Calculated properties

| Compound | Space group | System | Theory | Computed Eg (direct) [eV] | measured |
|---|---|---|---|---|---|
| cubic Na3SbSe4 | I-43m | +1.5% biaxial strain in the (001) plane, other dimensions held | rSCAN | 1.433 | - |
| ScGaAl2N4 | P4mm, tetragonal | +2% axial strain along [001] at fixed cross-section | r2SCAN meta-GGA | 1.194 | - |
| rock-salt AgBr | Fm-3m | - | GW (G0W0 from PBE) | 3.891 | AgBr (phase not stated): smallest direct gap = 4.44 eV (4.2 K, exciton peak plus binding energy, optical absorption) |
| cubic boron monoarsenide | F-43m, cubic | -1.5% equibiaxial strain in (001) | GW (G0W0 from PBE) | 3.999 | unstrained BAs (F-43m): smallest direct gap = 4.12 eV (298 K, ellipsometry) |
| ordered Hf0.5Ti0.5O2 | I41/amd, tetragonal | in the unit cell of HfSiO4 | r2SCAN meta-GGA | 4.528 | - |
| ordered Si0.5Sn0.5 | P-6m2, hexagonal | -0.8% equibiaxial strain in (0001) | PBE+D3(BJ) | 0.320 | - |
| gallium monoarsenide | - | at 2 GPa | PBE0@PBE | 2.178 | GaAs (zincblende, F-43m) at ambient pressure: band gap = 1.42 eV (300 K, spectroscopic ellipsometry) |
| alpha-dilithium oxide | - | under +2.25% shear between [001] and [110] | HSE06 hybrid DFT | 7.103 | - |
| zinc monoselenide | - | +1% equibiaxial strain in (110) | DFT (PBEsol) | 1.124 | ZnSe (F-43m): band gap = 2.7 eV (p-type) |
| NaYSe2 | R-3m, rhombohedral | - | GW (G0W0 from PBEsol) | 4.028 | - |
| gallium monophosphide | - | -1% equibiaxial strain in (111) | GW (G0W0 from PBEsol) | 2.826 | unstrained GaP (F-43m): smallest direct gap = 2.76 eV (E0 transition) |
| RbO3Cl | R3m, rhombohedral | - | GW (G0W0 from PBE) | 8.609 | - |
| MgBe2N2 | P-3m1, trigonal | uniaxial [0001] strain of +0.5% | GW (G0W0 from PBE) | 6.627 | - |
| sodium cuprate(III) | C2/m, monoclinic | - | HSE06 hybrid DFT | 2.819 | - |
| B3N2As | I-4m2, tetragonal | -0.8% equibiaxial strain in (001) | HSE06 hybrid DFT | 1.844 | - |
| rock-salt SrO | Fm-3m | +2.25% biaxial strain in the (001) plane | GW (G0W0 from PBE) | 5.025 | unstrained SrO (NaCl type, Fm-3m): smallest direct gap = 5.79 eV (single crystal, 2 K, direct gap at X point) |